With HSE06, we obtain for monoclinic germanium arsenide in C2/m a calculated band gap of 0.95 eV. In experiments on it, the band gap is 0.8 eV (monoclinic layered, single crystal, 77 K, scanning tunnelling spectroscopy).

With HSE06, we obtain for monoclinic InGaSnO5 in P2/m a calculated band gap of 3.26 eV.

Calculations on alpha-cadmium sulfate with HSE06 yield a calculated band gap of 5.33 eV.

With r2SCAN, we obtain for orthorhombic PrSn2 in Cmmm (remark: 4f levels left out) a calculated band gap of 0.00 eV.

With r²SCANh, we obtain for triclinic Sc2Ti2O7 in P-1 a calculated band gap of 4.12 eV.

With r²SCAN+rVV10, we obtain for hexagonal TlScS2 in P6_3/mmc a calculated band gap of 1.16 eV. Experimentally, it has a band gap of 1.51 eV (optical).

Calculations on In2SnSe4 in C2/m with HSE06 yield a calculated band gap of 0.14 eV.

With HSE06+D3, we obtain for orthorhombic PdSeS in P2_12_12_1 a calculated band gap of 0.73 eV. Experiment gives PdSeS (PdS2 type) a band gap of 0.65 eV.

With HSE06, we obtain for alpha-PbO2-type tin dioxide in Pbcn a calculated band gap of 3.13 eV. Experimentally, SnO2 (Pbcn) has a band gap of 3.74 eV (film, optical transmission).

Calculations on orthorhombic MgB2C2 in Pnnm with HSE06 yield a calculated band gap of 2.20 eV.

Calculations on Sn8Te7Se in R3m with r²SCAN+rVV10 yield a calculated band gap of 0.00 eV.

Calculations on rhombohedral Bi8Te3 in R-3m with HSE06 yield a calculated band gap of 0.00 eV.

With HSE06, we obtain for orthorhombic NaLa(CO3)2 in Pmc2_1 a calculated band gap of 6.59 eV.

With HSE06, we obtain for monoclinic SnTe5 in C2 a calculated band gap of 0.00 eV.

With HSE06, we obtain for monoclinic LaSbS3 in P2_1/c a calculated band gap of 2.26 eV.

With HSE06, we obtain for monoclinic Cu3POSe3 in Cm a calculated band gap of 1.39 eV.